Calculated properties

1. ZrNbAs₂ [P6̄m2]: r²SCAN+rVV10 volume 19.3 A^3/atom
2. NaAg₃Br₃I [P4/mmm]: PBE0 calculated band gap 2.48 eV
3. CaSn₂S₃ [I4/mmm]: HSE06 hybrid DFT formation enthalpy -1.00 eV per atom
4. lanthanum oxyselenide [P3̄m1], external pressure of 0.5 GPa: r2SCAN meta-GGA volume 20.6 A^3/atom; vs lab value: La2O2Se (P-3m1) at ambient pressure: volume = 20.44 Å³/atom (diffraction)
5. cobalt(II) telluride [P6₃/mmc]: DFT (PBEsol) elastic constant C13 89.25 GPa, elastic constant C33 223.9 GPa, elastic constant C44 53.51 GPa, Poisson's ratio (Voigt–Reuss–Hill average) 0.310, polycrystalline longitudinal elastic wave velocity v_l 4.800 km s⁻¹, transverse sound velocity v_t of the polycrystalline aggregate 2.517 km s⁻¹
6. rock-salt cadmium sulphide [Fm3̄m], biaxially strained by +1% in the (110) plane: rSCAN calculated band gap 0.49 eV; vs lab value: unstrained CdS (P63mc): band gap = 2.4 eV (bulk)
7. ordered Cs₂SiAs₁.₅P₀.₅ [Cm]: r2SCAN meta-GGA mean bond length at the P site for 2-fold coordination 2.278 Å, mean bond length at the As site for 2-fold coordination 2.394 Å
8. BaCdBiH [P3m1]: DFT (PBEsol) harmonic average of the effective mass of holes over crystal directions 0.179 m0, arithmetic mean of the Voigt and Reuss shear moduli 23.85 GPa, Hill Young's modulus E_H 58.93 GPa, elastic constant C11 89.35 GPa, elastic constant C12 29.06 GPa
9. La₁₀CuAu [I4/mmm]: r2SCAN meta-GGA formation enthalpy -0.15 eV per atom
10. Mg3MnFe2Pt6 [Cmmm]: BEEF-vdW (remark: not the ground state) formation enthalpy -0.54 eV per atom
11. ordered Mo₂.₅W₀.₅Co [P4̄m2]: SevenNet-0 (machine-learned potential) volume 14.8 A^3/atom
12. Ti₂Rh₂Co₃Ni [Fmmm], under uniaxial strain of -1.2% in the [001] direction: r2SCAN meta-GGA density of states N(E) averaged over approximately E_F ± 0.2 eV 0.903 states/eV per atom, energy relative to the unstrained structure 1.271 meV atom⁻¹, uniaxial normal stress (compression negative) -2.849 GPa
13. LaAlSi2 [P-3m1]: HSE06 hybrid DFT calculated band gap 0.00 eV
14. In₂SnSi₃O₁₁ [P1]: r²SCAN+D3(BJ) (remark: without LO-TO splitting) maximum zone-center phonon frequency (no LO-TO splitting) 1116 cm^-1
15. Nb₅Sn [Cmmm]: DFT (PBEsol) compression modulus 175 GPa
16. ZrIrP [F4̄3m]: PET-OMAD-S (machine-learned potential) polycrystalline longitudinal elastic wave velocity v_l 5.401 km s⁻¹, transverse sound velocity v_t of the polycrystalline aggregate 2.292 km s⁻¹, Debye temperature from elastic wave velocities 295.4 K
17. Sr₆SnGeNF [F4̄3m], using the Sr₆SnPbNF cell parameters: r2SCAN meta-GGA (remark: without LO-TO splitting) maximum zone-center phonon frequency (no LO-TO splitting) 380 cm^-1
18. Ca₂Pd [I4/mmm]: SCAN formation enthalpy -0.53 eV per atom
19. CaB2SiO6 [R-3]: DFT (PBEsol) calculated smallest direct gap 5.945 eV
20. ZrCu2Ni2Ga [Imm2], +1% biaxial strain in the (001) plane, other dimensions held: r2SCAN meta-GGA lowest optical-branch frequency at the BZ center (negative for an imaginary mode) 67.73 cm^-1
21. Cd2SnS2Se [P3m1], on the lattice of Pb2SnS2Se: DFT-LDA (remark: doubtful: a control may not isolate what it is meant to, or may not be quite as described; without LO-TO splitting) maximum zone-center phonon frequency (no LO-TO splitting) 201 cm^-1
22. Sc₃Co₂Ga [P4/mmm]: PET-OMat-S (machine-learned potential) volume 16.6 A^3/atom
23. cadmium diphosphide [Pna2₁], biaxially strained by +1.2% in the (001) plane: r2SCAN meta-GGA energy relative to the unstrained structure 2.109 meV atom⁻¹, average in-plane stress (tensile positive) 1.191 GPa
24. ordered GaP₀.₅As₀.₂₅Sb₀.₂₅ [I4̄2m]: DFT (PBEsol) elastic constant C13 49.96 GPa, elastic constant C33 111.7 GPa, elastic constant C44 54.37 GPa, Poisson's ratio (Voigt–Reuss–Hill average) 0.244, theoretical Vickers hardness (H_v, empirical model) 6.563 GPa, polycrystalline longitudinal elastic wave velocity v_l 5.106 km s⁻¹